First-principles data

HSE gives BaCN2 (space group R-3c, no. 167) an energy of formation of -0.77 eV/atom. In experiments on BaCN2 (phase not stated), the formation enthalpy is -63.6 kcal/mol (298 K). r²SCAN gives ZnHf3N2 (space group P63/mmc, no. 194) an energy of formation of -1.32 eV/atom. HSE predicts that TlCuTe2 (space group I-42d, no. 122) has an energy of formation of -0.23 eV/atom. In the lab, TlCuTe2 (phase not stated) shows a formation enthalpy of -72.6 kJ/mol (298 K, EMF). r²SCAN+rVV10 predicts that Rb4CaCl6 (space group R-3c, no. 167) has an energy of formation of -2.46 eV/atom. r²SCAN predicts that AgHg2GaTe4 (space group I-42m, no. 121) has an energy of formation of -0.27 eV/atom. r²SCAN gives alpha-Zn2V2O7 an energy of formation of -2.25 eV/atom. r²SCAN predicts that Ba3SnO5 (space group P4/ncc, no. 130) has an energy of formation of -2.56 eV/atom. HSEsol gives LuAg16Ga7Al8Se32 (space group I-4) an energy of formation of -0.69 eV/atom. r²SCAN gives Ca3Ag3SiP2 (space group P-62m, no. 189) an energy of formation of -0.74 eV/atom. r²SCAN predicts that Hf2CdN (space group Cmcm, no. 63) has an energy of formation of -1.01 eV/atom. r²SCAN predicts that HfGeAs (space group P4/nmm, no. 129) has an energy of formation of -0.71 eV/atom. r²SCAN gives Sc2Zr3N4 (space group Immm) an energy of formation of -1.84 eV/atom. r²SCANh predicts that Li2HfN2 (space group P-3m1, no. 164) has an energy of formation of -1.37 eV/atom. r²SCAN predicts that CaNb2O6 (space group Pbcn) has an energy of formation of -3.13 eV/atom. Experiment gives it a formation enthalpy of -2664 kJ/mol (powder, 298.15 K). r²SCAN predicts that Hf4C2N (space group C2/m, no. 12) has an energy of formation of -1.16 eV/atom. r²SCAN predicts that CoIr3 (space group I4/mmm) has an energy of formation of 0.00 eV/atom. GGA-PBEsol predicts that A15 Nb3Te has an energy of formation of -0.24 eV/atom. r²SCAN predicts that Pb5Cu10Hg3Zn2S20 (space group C2) has an energy of formation of -0.36 eV/atom. r²SCAN predicts that Sc6As2S (space group P-62m, no. 189) has an energy of formation of -1.12 eV/atom. r²SCAN+rVV10 predicts that KBaBiO4 (space group P4/nmm, no. 129) has an energy of formation of -1.88 eV/atom. r²SCAN predicts that ScRuGe (space group P-62m) has an energy of formation of -0.85 eV/atom. r²SCAN gives Nd2Cu3Ga5 (space group P-4m2, no. 115) an energy of formation of -0.54 eV/atom. r²SCAN gives BaNpO4 (space group Pbcm, no. 57) an energy of formation of -3.29 eV/atom. HSE predicts that BiInS2 (space group P21/c, no. 14) has an energy of formation of -0.30 eV/atom. r²SCAN+rVV10 predicts that Fe3Co7 (space group C2/m, no. 12) has an energy of formation of -0.12 eV/atom. r²SCAN predicts that Ba12La8Ti7SnNb8O60 (space group P3m1, no. 156) has an energy of formation of -3.33 eV/atom. r²SCAN predicts that spinel CuAl5S8 has an energy of formation of -1.18 eV/atom. HSE gives BiTa3O9 (space group P21/m, no. 11) an energy of formation of -2.62 eV/atom. HSE predicts that CdGeN2 (space group Pna21, no. 33) has an energy of formation of 0.00 eV/atom. r²SCAN predicts that ordered Ta0.5Nb1.5Ni (space group Fmm2, no. 42) has an energy of formation of -0.19 eV/atom. r²SCAN predicts that NdBO3 (space group P-1, no. 2) has an energy of formation of -3.29 eV/atom. r²SCAN gives BaNdMn2O5 (space group P4/mmm, no. 123) an energy of formation of -2.78 eV/atom.